DFT results

We ran HSE06@PBE on GaBNP in P3m1 and found that its calculated band gap is 1.4 eV.

When Nowotny–Juza lithium zinc arsenide (-3% equibiaxial strain in (001)) is calculated with DFT (LDA), the calculated band gap is 0.7 eV. Measurements on unstrained LiZnAs (F-43m) find a band gap of 1.51 eV (300 K, optical absorption edge).

When LiF in Fm-3m (+1% biaxial strain in the (111) plane) is calculated with GW (G0W0 from PBE), the calculated band gap is 13.3 eV. Measurements on unstrained LiF (Fm-3m) find a band gap of 13.6 eV (direct).

When cubic ZnCu2Ge in Fm-3m is calculated with DFT-r2SCAN, the calculated band gap is 0.0 eV.